{"compound": "lead dioxide", "space_group": "Pm, #6", "method": "r²SCAN", "mean atomic volume [Å^3/atom]": 16.0, "observed": "PbO2 (P42/mnm): volume 13.88 Å³/atom (diffraction)"}
{"compound": "CaLaBiO2F4", "space_group": "I4mm, #107", "method": "PBE0", "mean atomic volume [Å^3/atom]": 15.1}
{"compound": "Na2LiBiO4", "space_group": "P2/c", "method": "r2SCAN+rVV10", "mean atomic volume [Å^3/atom]": 11.8}
{"compound": "Pb15PtS32", "space_group": "C2, #5", "system": "no spin", "method": "HSE", "mean atomic volume [Å^3/atom]": 24.1}
{"compound": "Hf5As4", "space_group": "C2/m, #12", "method": "r²SCAN", "mean atomic volume [Å^3/atom]": 20.3}
{"compound": "Ag3PS4", "space_group": "Pmn21", "method": "HSE", "mean atomic volume [Å^3/atom]": 22.0, "observed": "volume 21.32 Å³/atom (diffraction)"}
{"compound": "AgZn3AlTeS4", "space_group": "P1, #1", "method": "r²SCAN", "mean atomic volume [Å^3/atom]": 21.9}
{"compound": "LaAlBr6", "space_group": "C2/c, #15", "method": "r²SCAN", "mean atomic volume [Å^3/atom]": 43.3}